Formula; Space group; Method; Result; observed
NaUO4H; R3m, rhombohedral; r2SCAN+rVV10; "D_calc 6.88 g/cm³; energy above the lowest-energy combination of other phases 82 meV per atom; energy of cohesion 5.51 eV atom⁻¹"; -
MnMoF5; C2/c; a study of an altermagnet's splitting in HSE06 (with r2SCAN+U's k-mesh correction); mean altermagnetic spin-splitting energy calculated with the HSE06 hybrid functional 0.018 eV; -
MnTeO3 (manganese(II) tellurite); Pnma, orthorhombic; GGA-PBEsol; magnetic moment 0.00 μB/atom; -
Te2O3F2; P-1, triclinic; r2SCAN+D4; ΔEf -1.55 eV atom⁻¹; -
Cu2OsZr2Mg; P-3m1, trigonal; r²SCAN; atomic volume 16.6 Å^3/atom; -
PtBaF4; I4/mcm, tetragonal; r²SCAN; "D_calc 6.43 g/cm³; energy above the lowest-energy combination of other phases 114 meV per atom; energy of cohesion 4.59 eV atom⁻¹"; -
Tl4Hg3O4; P2/m; r²SCAN; atomic volume 23.7 Å^3/atom; -
TcVF6; C2/m, monoclinic; r2SCAN+U; atomic volume 14.4 Å^3/atom; -
MnZnO3; Pnma, orthorhombic; GGA-PBE; "D_calc 5.92 g/cm³; energy above the lowest-energy combination of other phases 96 meV per atom; energy of cohesion 4.37 eV atom⁻¹"; -
TaLaBa2O6; Fm-3m, cubic; GGA-PBEsol; calculated direct band gap 3.53 eV; -
RbHfO2F; Pmma; r2SCAN+rVV10; calculated bandgap 4.46 eV; -
Fe2P2O7 (iron(II) diphosphate); C2/m, monoclinic; r2SCAN+U; atomic volume 11.1 Å^3/atom; Fe2P2O7 (P21/c): volume 10.37 Å³/atom (296 K, diffraction)
Be3Co; P63/mmc, hexagonal; r²SCAN; ΔEf -0.18 eV atom⁻¹; -
CrKSe; P4/nmm, tetragonal; r²SCAN; ΔEf -0.75 eV atom⁻¹; -
tetragonal YLiO2; I41/amd, tetragonal; r²SCAN; ΔEf -3.15 eV atom⁻¹; -
ThGeO4; I41/a; DD-r2SCANH with spin-orbit coupling; calculated bandgap 7.24 eV; -
fluorite-type Ga2Pt; Fm-3m, cubic; GGA-PBEsol; ΔEf -0.58 eV atom⁻¹; -
ScKCs2Br6; P21/c, monoclinic; r2SCAN+rVV10; "D_calc 3.76 g/cm³; energy above the lowest-energy combination of other phases 9 meV per atom; energy of cohesion 3.61 eV atom⁻¹"; -
MgBa3S4; I-43m, cubic; HSE; calculated bandgap 3.35 eV; -
NbTaS; P4/nmm, tetragonal; r2SCAN+rVV10; ΔEf -0.74 eV atom⁻¹; -
SnCu4Mg; F-43m, cubic; GGA-PBE; atomic volume 14.8 Å^3/atom; -
KFePdF6; P4mm; r2SCAN+U; ΔEf -2.30 eV atom⁻¹; -
ordered Cs0.75Rb0.25Pb; Pmn21, orthorhombic; HSE; calculated direct band gap 1.14 eV; -
V3Cu2Cl8; R-3m, rhombohedral; r2SCAN+rVV10; "largest local moment 2.44 μB; saturation magnetization 0.00 T; ferromagnetic stabilization energy relative to the lowest competing magnetic order -27 meV per magnetic atom"; -